First-principles data

Within DFT (PBE), Ge2Sn3SiN8 (Pm) (-0.75% biaxial strain in the (100) plane) is found to have an energy relative to the unstrained cell of 1.251 meV/atom and a mean in-plane stress, positive in tension of -1.715 GPa. Within DFT (PBE), TaTiRu2 (P4/mmm) (+1.5% shear strain between [110] and [001]) (remark: doubtful) is found to have a density of states within about 0.2 eV of the Fermi level of 0.885 states/eV per atom. Si3Ge2Sn (P3m1, No. 156) was studied in DFT-LDA, where its lowest optical phonon at the zone centre (negative if imaginary) equals 39.71 cm⁻¹. Within rev-vdW-DF2, Sn4TiS2Se8 (P3m1, No. 156) is found to have a formation energy of -0.5 eV/atom. Within rev-vdW-DF2, ZrTa2Nb3N6 (C2/m) (remark: doubtful: the cell's symmetry or starting geometry may have kept it from a lower structure) is found to have a density of states within about 0.4 eV of the Fermi level of 0.428 states/eV per atom. AuBiNb2O6 (Pmm2) (-1.5% biaxial strain in the (100) plane) was studied in DFT (PBEsol), where its energy relative to the unstrained cell equals 2.833 meV/atom and its mean in-plane stress, positive in tension equals -2.040 GPa. Within rigid-ion Morse (force field), Zn2ZrTiO6 (R-3) (R-3 order with 0% unlike pairs) is found to have an energy relative to the R3 order of 14.53 meV/atom. Within DFT-LDA, Ge2Ga2Te5 (P-3m1) is found to have a density of states within about 0.2 eV of the Fermi level of 0.355 states/eV per atom. ordered Ta0.5Nb0.5Sb (Imm2, No. 44) was studied in PET-MAD-S 1.6 (machine-learned potential), where its shear modulus (Hill average) equals 54.38 GPa, its Young's modulus (Hill average) equals 141.7 GPa, its Poisson's ratio (Hill average) equals 0.302, its longitudinal speed of sound in a polycrystal equals 4.374 km/s, its transverse speed of sound in a polycrystal equals 2.328 km/s and its elastic Debye temperature equals 278.9 K. Within WC, VMoSSeTe2 (P3m1, No. 156) is found to have a density of states within about 0.4 eV of the Fermi level of 0.365 states/eV per atom, a spin polarisation near the Fermi level of -21.52 % and a largest spin moment on one atom of 0.667 μB. Within rev-vdW-DF2, PbSnI4 (R-3m, No. 166) (+1.5% biaxial strain in the (0001) plane, other dimensions held) is found to have a mean electron effective mass of 0.34 m_e. Tl3SbS3 (R3m, No. 160) was studied in DFT-LDA (remark: doubtful), where its hole mass (harmonic mean over directions) equals 0.479 m_e. Experimentally, Tl3SbS3 (R3m) has a hole mass of 0.196 m_e (light holes, 10 K, from exciton line shapes in wavelength-modulated reflection).